Simulation summary

formula  space group  system  theory  remark  volume per atom [Å³/atom]  observed
V2PdHgS4  P312  -  DFT-r2SCAN  -  17.0  -
SnC (tin monocarbide)  P6₃/mmc, hexagonal  -  rev-vdW-DF2  -  20.8  -
Zn2InAl3O8  Cm  -  DFT-r2SCAN  -  10.4  -
Sc1 Zr5  Cm, monoclinic  under 0.5 GPa  DFT-r2SCAN  -  23.4  -
Ba2CdSb2  Cmc21  -  DFT-r2SCAN  -  38.5  -
PdSe (palladium monoselenide)  R3̄m, rhombohedral  -  r²SCAN+rVV10  -  19.3  PdSe (P42/mbc): volume 19.50 Å³/atom (153 K, diffraction)
In4 N1 Sb3  R3m, rhombohedral  -  MACE-MPA-0 (machine-learned potential)  -  30.6  -
Ge1 O1 Sr3  Pnma, orthorhombic  uniaxially strained by -1.2% along [010]  DFT-r2SCAN  -  25.7  unstrained Ge1 O1 Sr3 (Pnma): volume 25.73 Å³/atom (diffraction)
Hf1 O8 Ti2 Zr1  Cm, monoclinic  (001)-plane biaxial strain: -2.4%  DFT-r2SCAN  -  12.6  -
Ba1 Ga2 Pb1 Zn1  Imm2, orthorhombic  -  DFT-HSE06  -  25.3  -
Cu1 P1 S3  C2/m, monoclinic  ordered C2/m structure with 43% unlike-atom pairs  PET-MAD-S 1.6 (machine-learned potential)  -  21.8  -
Sb1 Ti2  P6₃/mmc, hexagonal  -  WC  -  17.6  -
Ba2 Ir1 Pt1 Sb2  P6̄m2, hexagonal  -  HSEsol  -  28.5  -
Bi2 Se6 Sr3  R3̄m, rhombohedral  -  MACE-MPA-0+D3(BJ) (machine-learned potential)  -  29.4  -
C6 Ir2 Mg1  Cmmm, orthorhombic  -  DFT-r2SCAN  -  12.8  -
Ag1 O6 Sr2 W1  C2/m, monoclinic  uniaxially strained by +2.4% along [001]  DFT-r2SCAN  -  13.9  -
Sn4GeSi3  P3m1  at 3 GPa  DFT-PBEsol  -  25.7  -
Fe6 O1  P3̄1m, trigonal  -  DFT-r2SCAN  -  11.6  -
Cd3 Mg1 O4  P4̄m2, tetragonal  -  DFT-HSE06  -  15.2  -
As1 Ba2 Bi1 Li2  Pmma, orthorhombic  -  DFT-r2SCAN  -  30.4  -
Al1 O8 Ta2 V1  I4̄, tetragonal  -  DFT-PBEsol  -  9.8  -
Ge4 Hf1 Ni4 Zr2  Immm, orthorhombic  -  PET-OMat-S (machine-learned potential)  -  15.2  -
Cd3 Se4 Te4 Zn5  R3m, rhombohedral  uniaxially strained by -2.25% along [0001]  DFT-PBEsol  -  27.1  -
Ba1 Fe2 O5 Y1  P4/mmm, tetragonal  -  PET-OMat-S (machine-learned potential)  not the ground state  13.3  volume 12.95 Å³/atom (diffraction)